| Formula | Space group | Case | lab value | Method | Remark | Result |
|---|---|---|---|---|---|---|
| rhombohedral KSe3Br | R3m | - | - | PBEsol | doubtful | average high-frequency dielectric constant 5.651; polarization-averaged long-wavelength refractive index 2.377 |
| trigonal In2ScN3 | P-3m1 | - | - | HSE06 | - | calculated lowest direct band-gap energy E_dir 2.304 eV |
| fluorite-type NiSi2 | - | at 8 GPa | - | LDA | - | lowest optical phonon frequency at Γ (imaginary shown as negative) 342.4 cm⁻¹ |
| AlB2-type NbB2 | P6/mmm | +1% uniaxial strain along [0001], other dimensions held | - | PBEsol | without LO-TO splitting | highest optical phonon frequency at Γ 814 cm⁻¹ |
| zinc-blende AlAs | - | - | highest zone-centre phonon 363 cm⁻¹ (zinc blende, Raman) | LAK | without LO-TO splitting | highest optical phonon frequency at Γ 363 cm⁻¹ |
| Zr4C3N | Pm-3m | - | - | PBE | - | density of states within about 0.4 eV of the Fermi energy 0.198 states/eV per atom |
| zinc-blende GaAs | F-43m | at 1.5 GPa | GaAs (cubic, F-43m) at ambient pressure: band gap 1.42 eV (direct) | PBE | - | calculated lowest direct band-gap energy E_dir 0.325 eV |
| tetragonal PbTiO3 | - | -2.4% biaxial strain in the (001) plane, other dimensions held | - | LDA | - | strain energy Es 19.73 meV/atom; average in-plane stress (tensile positive) -11.14 GPa |
| chalcopyrite AgGaTe2 | - | on the lattice of AgInTe2 | unstrained AgGaTe2 (chalcopyrite, I-42d): band gap 1.32 eV (300 K) | PBEsol | doubtful: the gap is so narrow that the bands may be crossed or inverted | calculated lowest direct band-gap energy E_dir 0.045 eV |
| Nb2ZrC3 | P-3m1 | on the lattice of Hf2ZrC3 | - | PBEsol | - | phonon-induced electrical resistivity parallel to the basal plane at 300 K 36.38 micro-ohm cm; c-axis resistivity due to electron-phonon scattering at 300 K 35.61 micro-ohm cm; electron-phonon mass enhancement parameter λ 0.803; 300 K electron mean free path 3.468 nm |
| tetragonal Sr2CaNSb | P4/mmm | - | - | PET-OMAD-S (machine-learned potential) | doubtful: the cell and its end members may not have kept one structure | E_mix (ref. Ca3NSb and Sr3NSb, both Pm-3m) 13.86 meV/atom |
| rhombohedral MgGeN2 | R-3m | - | - | PBEsol | - | me* 0.39 m_0 |